First-principles data

According to DFT (LDA), tetragonal Cr<sub>2</sub>B (I4/mcm) (at 1.5 GPa) has a volume of 8.9 Å³/atom. Measurements on Cr2B (I4/mcm) at ambient pressure find a volume of 9.67 Å³/atom (diffraction).

According to DFT (PBEsol), tetragonal Rb<sub>2</sub>LaReN<sub>4</sub> (I-4) has a computed band gap of 1.91 eV.